First-principles data

SevenNet-l3i5 (machine-learned potential) predicts that Pd4Cu3Sn2 (space group C2/m) (-2% biaxial strain in the (100) plane) has a strain energy per atom of 6.372 meV/atom and an average of the two in-plane principal stresses (tension taken as positive) of -3.308 GPa. r2SCAN predicts that Sr4Cd3Ga (space group Pmm2) has a ΔHf of -0.35 eV/atom. SevenNet-0 (machine-learned potential) gives CuCr2SnO6 (space group R3) an elastic stiffness coefficient c44 of 51.14 GPa, a polycrystalline Poisson's ratio ν (Hill average) of 0.323, a longitudinal wave velocity of the polycrystalline aggregate of 5.900 km/s, a polycrystalline shear wave velocity of 3.019 km/s and a Debye temperature from elastic wave velocities of 452.1 K. r2SCAN+rVV10 predicts that rhenium(VI) chloride (space group P-31m) has a unit-cell parameter a of 5.921 Å, a unit cell dimension c of 5.435 Å, a density of 4.015 g/cm^3, a mean nearest-neighbour distance of 2.283 Å, a shortest Re–X distance (X in the first shell) of 2.283 Å and a maximum first-shell Re–neighbour separation r_max of 2.283 Å. v2-sregTM predicts that B19 MoRh (-1.2% uniaxial strain along [100]) has a density of states within about 0.2 eV of the Fermi energy of 0.822 states/eV per atom and an average Fermi velocity of 4.913 10⁵ m/s. PBEsol predicts that CoIrAl2 (space group I4/mmm) has a density of states within about 0.2 eV of the Fermi energy of 0.441 states/eV per atom. optB88-vdW gives Y3Cu4As4 (space group Immm) a density of states within about 0.4 eV of the Fermi energy of 0.410 states/eV per atom. HSE06 predicts that ordered SnS0.2Se0.6Te0.2 (space group I4mm) has a ΔHf of -0.34 eV/atom. HSE06 predicts that delta-Pd2Al3 has a compression modulus of 139 GPa. TM predicts that Sc3P2Bi (space group P6_3/mmc) (remark: doubtful: it includes the strain energy of another functional's geometry) has a ΔHf of -1.28 eV/atom. PBEsol gives ZnLuAlSe4 (space group I-4) (at 1 GPa) a unit-cell parameter a of 6.436 Å, a unit cell dimension c of 7.773 Å, a density of 6.016 g/cm^3, a mean nearest-neighbour distance of 2.447 Å, a shortest Se–X distance (X in the first shell) of 2.387 Å and a maximum first-shell Se–neighbour separation r_max of 2.781 Å. PET-OMat-S (machine-learned potential) predicts that Hf5Ga3 (space group P4/mmm) (remark: doubtful: it relaxed to a cell whose proportions differ from the given one's by over 8%) has a ΔHf of -0.31 eV/atom. Experiment gives Hf5Ga3 (P63/mcm) a formation enthalpy of -360 kJ/mol, or -0.47 eV per atom (give or take 0.022, by direct synthesis calorimetry). HSE06+BSE predicts that BaBF5 (space group Pmn2_1) (+1% biaxial strain in the (001) plane) has an electron–hole binding energy of the lowest direct excitonic state of 2.068 eV, an optical gap (lowest bright exciton) of 7.764 eV and a refractive index n at 589 nm with electron-hole interaction of 1.510. HSE06 gives Mg2Pb3Se3S2 (space group Imm2) a maximum first-shell Pb–neighbour separation r_max of 3.210 Å. LDA gives Ge5S6 (space group R-3m) a density of states within about 0.4 eV of the Fermi energy of 0.383 states/eV per atom. HSE06+D3(BJ) predicts that antimony arsenide (space group C2/c) (remark: doubtful: the cells may differ in a second way, such as a distortion that only some of them made, so their differences needn't come from the stated change) has a density of states within about 0.4 eV of the Fermi energy of 0.111 states/eV per atom.